Simulation summary

Q: What does PBE+D3(BJ) give for orthorhombic chromium oxide (CrO3) in Ama2, no. 40?
A: The lattice constant a is 5.743 Å, the lattice constant b is 8.529 Å and the lattice constant c is 4.809 Å.
In experiments on CrO3 (Ama2), a = 5.743, b = 8.557, c = 4.789 Å (diffraction, on the paper's own axes).

Q: What does PBE give for the (110) surface of D03 Fe3Ga (t_film = 4.0 Å)?
A: The density of states within about 0.2 eV of the Fermi level is 0.954 states/eV per atom, the spin polarisation near the Fermi level is -50.15 % and the largest spin moment on one atom is 2.850 μB.

Q: What does PET-OMat-S (machine-learned potential) give for HfZr7Si8 in C2?
A: The energy of formation is -0.92 eV/atom.

Task: estimate the HSE06@PBE result for a sheet of In2SeS in P3m1 (2 layers).
Answer: theoretical band gap 1.92 eV

Q: What does vdW-DF-C09 give for a (110) film of Sc2BC2 (about 9 Å thick, with Ga for the outermost Sc)?
A: The work function is 4.98 eV.

Q: What does PBEsol give for the (100) surface of RhNiAs in P4/nmm (8.9 Å film)?
A: The mean distance to the nearest neighbour is 2.351 Å, the distance between the film's outermost nuclei is 7.195 Å and the shortest distance between two atoms is 2.320 Å.

Q: What does HSE06@PBE give for the (11-20) surface of rhombohedral Ba2PCl in R-3m, no. 166 (t_film = 9.2 Å)?
A: The ionization energy is 3.43 eV.

Q: What does HSE06 give for VPtS4 in P-3m1?
A: The largest spin moment on one atom is 1.276 μB.

Task: estimate the PET-OMat-S (machine-learned potential) result for tetragonal ordered Si2.5Ge0.5N4 in I-4, no. 82.
Answer: energy of formation -0.89 eV/atom

Task: estimate the r²SCAN+rVV10 result for tetragonal Si3C in P-4m2, no. 115.
Answer: density of states within about 0.4 eV of the Fermi level 0.099 states/eV per atom

Task: estimate the PW91 result for the (110) surface of galena (PbS) (t_film = 4.3 Å) (remark: doubtful: it includes the strain energy of another functional's geometry).
Answer: surface energy 0.19 J/m2

Task: estimate the PBE+D3 result for delta-GaSe in P6_3mc, no. 186 (remark: doubtful: it includes the strain energy of another functional's geometry).
Answer: energy of formation -0.63 eV/atom
When GaSe (phase not stated) is measured, the formation enthalpy is -145 kJ/mol (single crystal, 298.15 K, combustion and synthesis calorimetry).